Na5ReO6 (C2/m): calculated and measured properties

Volume: calculated: GGA-PBEsol 12.01 Å³/atom; r2SCANh 11.75 Å³/atom; SevenNet-0 (machine-learned potential) 12.48 Å³/atom; r2SCAN meta-GGA 11.83 Å³/atom; the RPA on the volume (on PBEsol's orbitals) 11.91 Å³/atom | experiment: 10.83 Å³/atom (diffraction)